r²SCAN predicts that LaNRh (P42/mmc) has an atomic volume of 18.0 Å³ per atom.
r²SCAN+rVV10 gives Cs4LaPm3Se8 (R-3m) an atomic volume of 34.2 Å³ per atom.
r²SCAN gives Ca2Sb2O5 (Pnma) an atomic volume of 16.4 Å³ per atom.
r²SCAN predicts that In5Ni3Sc2 (Cmc21) has an atomic volume of 18.5 Å³ per atom.
r²SCAN gives Au4Mg5 (P63/mcm) an atomic volume of 18.2 Å³ per atom.
Experimentally, Nd(ClO4)3 (P63/m) has a volume of 13.78 Å³/atom (diffraction). r²SCAN predicts that Nd(ClO4)3 (neodymium perchlorate) (P63/m) has an atomic volume of 13.8 Å³ per atom.
In the lab, C2H11N9O8 (Cc) shows a volume of 9.11 Å³/atom (100 K, diffraction). r²SCAN+rVV10 predicts that C2H11N9O8 (Cc) has an atomic volume of 8.7 Å³ per atom.
r²SCAN predicts that AsCuEu (P63/mmc) has an atomic volume of 21.0 Å³ per atom.